First-principles data

Calculations on Ba₆MgF₁₄ (space group R3̄) with HSE06 yield a calculated band gap of 8.44 eV.

With HSE06, we obtain for Cs₂LiAlF₆ (space group Fm3̄m) a calculated band gap of 9.30 eV.

Calculations on Zr2GeO6 (space group I41/a) with r2SCAN yield a calculated band gap of 4.51 eV.

With HSE06, we obtain for K3TiMn2Sb3Te (space group Cm) a calculated band gap of 1.26 eV.

Calculations on ordered Cs₁.₅Rb₀.₅PbSn (space group Ibca) with HSE06 yield a calculated band gap of 0.93 eV.

With r²SCAN+U, we obtain for ZrTi₂O₅ (space group C2/c) a calculated band gap of 1.28 eV.

With r2SCAN, we obtain for Sr₅GeAs₂ (space group I4/mmm) a calculated band gap of 0.00 eV.

With HSE06, we obtain for LaMnAsTe (space group I4̄m2) a calculated band gap of 0.37 eV.

With r²SCAN+U, we obtain for Cu4CoSc2AlF24 (space group P2/m) a calculated band gap of 1.95 eV.

With r²SCANh, we obtain for CaVO₂ (space group R3̄m) a calculated band gap of 3.01 eV.

With r2SCAN, we obtain for AgInSe2 (space group R-3m) a calculated band gap of 0.00 eV. In the lab, AgInSe2 (chalcopyrite, I-42d) shows a band gap of 1.24 eV.

With r2SCAN, we obtain for Nb5B3 (space group P63/mmc) a calculated band gap of 0.00 eV.

Calculations on Cr₃O₅ (space group C2/c) with HSE06 yield a calculated band gap of 1.37 eV.

Calculations on Cu6ZnSn (space group Pmm2) with r2SCAN yield a calculated band gap of 0.00 eV.

With HSE06, we obtain for Cs2XeF6 (space group Cmce) a calculated band gap of 2.91 eV.

Calculations on Ca₆Mg₃Al (space group P2₁/m) with HSE06 yield a calculated band gap of 0.00 eV.

Calculations on LiMnTe₂ (space group Pbcn) with r2SCAN yield a calculated band gap of 0.00 eV.

With r2SCAN, we obtain for CaAg₃ (space group Cmcm) a calculated band gap of 0.00 eV.

With HSE06, we obtain for KAg₅Te₃ (space group P4₂/mnm) a calculated band gap of 0.24 eV.

Calculations on Ba₂MnF₇ (space group P2₁/c) with r²SCAN+U yield a calculated band gap of 2.02 eV.

Calculations on LaMnF₆ (space group P1̄) with HSE06 yield a calculated band gap of 4.20 eV.

Calculations on Mn₃B₂N (space group Cmmm) with r2SCAN yield a calculated band gap of 0.00 eV.

With r2SCAN, we obtain for MgZn2P2 (space group P-3m1) a calculated band gap of 0.92 eV.

Calculations on MoPO4 (space group P-1) with r²SCANh yield a calculated band gap of 3.24 eV.

Calculations on Er3NiAl3Ge2 (space group P-62m) with r2SCAN (remark: 4f levels left out) yield a calculated band gap of 0.00 eV.

With r2SCAN, we obtain for Ca₇La₂Sm₂O₉ (space group I4/mmm) (remark: 4f levels left out) a calculated band gap of 0.00 eV.

Calculations on AgAsTeO₆ (space group P3̄1c) with HSE06 yield a calculated band gap of 2.13 eV.

With HSE06, we obtain for rock-salt NiO a calculated band gap of 4.51 eV. Measurements on it find a band gap of 3.8 eV (rocksalt, reflectance).

Calculations on LaSc₂NbS₆ (space group P1̄) with r²SCAN+rVV10 yield a calculated band gap of 0.33 eV.

With r²SCAN+rVV10, we obtain for C₃Sb₅As (space group P3̄) a calculated band gap of 0.00 eV.

Calculations on La₃ScO₆ (space group P2₁/m) (no spin) with r²SCAN+U yield a calculated band gap of 3.97 eV.

Calculations on HgIn₂Te₃I₂ (space group C2) with HSE06 yield a calculated band gap of 1.85 eV.